## PoSbBr [P3m1], freestanding sheet, layer count 1
DFT-LDA results
theoretical E$_g$: 1.17 eV

## Y$_5$Au$_4$Al(101) surface [P4/mmm], t$_{film}$ = 13.9 Å
HSE06 hybrid DFT results
theoretical E$_g$: 0.00 eV

## Ag$_2$MnCr$_2$S$_6$(110) surface [C2/m], t$_{film}$ = 10.1 Å
HSE06 hybrid DFT results
theoretical E$_g$: 0.92 eV

## SrB$_2$C$_2$(101) surface [I4/mcm], t$_{film}$ = 8.9 Å
HISS results
theoretical E$_g$: 1.42 eV

## Hf$_3$V$_2$S$_{10}$ [C2/m], freestanding sheet, N = 2 layers
r²SCAN+D3(BJ) results
theoretical E$_g$: 0.00 eV

## SrOsO$_3$ [C2/m]
HSE06 hybrid DFT results
remark: doubtful
theoretical E$_g$: 0.35 eV

## SnGeS$_3$ [P2$_1$/c]
HSE06 hybrid DFT results
theoretical E$_g$: 2.15 eV
lab value: band gap 2.23 eV

## Ba$_3$Mg$_2$As$_4$(010) surface [C2/m], t$_{film}$ = 4.5 Å
HSE06 hybrid DFT results
theoretical E$_g$: 1.02 eV

## MoReS$_3$Se [P2/m]
HSE06+D3(BJ) results
theoretical E$_g$: 0.00 eV

## Al5NAs4 [Cm], (010) surface, 7.7 Å film
HISS results
theoretical E$_g$: 2.25 eV

## Sc$_4$TiAs$_5$, film, in (100) orientation,, ~8 Å thick ({310} of the parent cubic lattice)
HSE06 hybrid DFT results
theoretical E$_g$: 0.00 eV

## Sn4BiP2 [C2/m]
r2SCAN meta-GGA results
theoretical E$_g$: 0.00 eV

## Ni$_6$In$_2$C(111) surface [Fm-3m], t$_{film}$ = 13.0 Å
DFT (PBEsol) results
theoretical E$_g$: 0.00 eV

## La$_3$RhIn$_3$Sn$_2$ [P-62m]
r2SCAN meta-GGA results
theoretical E$_g$: 0.00 eV

## ordered HgS$_{0.6}$Se$_{0.4}$(100) surface [C2], t$_{film}$ = 14.2 Å
r2SCAN meta-GGA results
theoretical E$_g$: 0.80 eV

## Mn$_2$CoSn [F-43m]
HSE06 hybrid DFT results
theoretical E$_g$: 0.00 eV

## BaCu$_2$Al(010) surface [Pmmn], t$_{film}$ = 10.4 Å
HSE06 hybrid DFT results
theoretical E$_g$: 0.00 eV

## Cu$_2$O(311) surface [Pn-3m], t$_{film}$ = 7.6 Å
HSE06 hybrid DFT results
theoretical E$_g$: 0.73 eV
lab value: bulk Cu2O (cuprite, Pn-3m): band gap 2.17 eV (single crystal, 1.2 K, optical absorption)

## Nb2CuAl3 [P63/mmc]
HISS results
theoretical E$_g$: 0.00 eV

## La$_3$Ni$_2$N$_3$P$_2$(100) surface [I4/mmm], t$_{film}$ = 7.5 Å
HSE06 hybrid DFT results
theoretical E$_g$: 0.00 eV

## Sc4InGaN2 [P-6m2]
DFT-LDA results
theoretical E$_g$: 0.00 eV

## RuB$_2$, film, in (100) orientation,, ~10 Å thick, outermost Ru replaced by Co
DFT (PBEsol) results
theoretical E$_g$: 0.00 eV

## HfSnSSe$_3$ [Pm]
HSE06+D3(BJ) results
remark: doubtful
theoretical E$_g$: 0.33 eV

## YAuIn [P-62m]
DFT (PBEsol) results
theoretical E$_g$: 0.00 eV